Calculated properties

| formula | symmetry | system | measured | theory | result |
|---|---|---|---|---|---|
| Cu₈O₁₆PdSr₇ | C2/m, No. 12 | - | - | HSE06 | formation enthalpy -1.55 eV/atom |
| PrPt₂ | Fd3̄m, No. 227 | - | volume 19.09 Å³/atom (diffraction) | r2SCAN | V/N 19.7 Å^3/atom |
| LaAuTe2 | Pbcm | - | - | r2SCAN | bulk modulus K 44 GPa |
| AlITe | Pnnm, No. 58 | - | - | HSE06 | theoretical direct gap Eg^dir 3.11 eV; theoretical band gap including spin-orbit coupling 2.93 eV; D_calc 3.62 g cm⁻³; decomposition energy ΔEd (compound minus competing phases) -19 meV per atom |
| Y2RuIn | P4/mmm | - | - | r2SCAN | formation enthalpy -0.52 eV/atom |
| GaYZr | I4/mmm, No. 139 | - | - | PBEsol | V/N 22.9 Å^3/atom |
| stannite Ag2CdGeSe4 | I-42m | neutral Ag vacancy, Ag-rich | - | r2SCAN+rVV10 | formation energy E_f 0.33 eV |
| Ge₁₁N₁₆Sn | Pm, No. 6 | - | - | r2SCANh | V/N 12.6 Å^3/atom |
| Ag₃CdMg₆ | P2₁/m, No. 11 | neutral magnesium monovacancy (V_Mg), Mg-rich | - | r2SCAN | formation energy E_f 0.24 eV |
| CuGa3As2Te2 | C2 | - | - | HSE06 with spin-orbit coupling | offset of the lowest direct bandgap above the fundamental bandgap (HSE06 hybrid functional with spin–orbit interaction) 0.00 eV; decrease in the HSE06 bandgap on including SOC 0.14 eV |
| N₁₆Zr₁₅ | P1̄, No. 2 | gallium interstitial defect (Gaᵢ) | - | r2SCAN | binding energy (BE) of one additional Ga atom -1.63 eV; lattice volume expansion due to a single gallium interstitial -0.3 Å³; net cell magnetic moment change ΔM for one added Ga atom 0.00 Bohr magnetons |
| Mn5Al | P-3m1 | - | - | r2SCAN | V/N 14.5 Å^3/atom |